formula	symmetry	functional	energy of formation [eV/atom]	expt.
TlPbIn9Hf3B14O42	No. 146	DFT (r2SCAN)	-2.47	-
Ni3Si2	No. 166	DFT (r2SCAN)	-0.46	Ni3Si2 (Cmc21): formation enthalpy = -228 kJ/mol (thermochemical value of Oelsen and Samson-Himmelstjerna)
Zn2MgO3	No. 157	hybrid DFT (HSE06)	-1.94	-
Ta8CsSi2Te8	No. 83	r2SCAN+rVV10	-0.67	-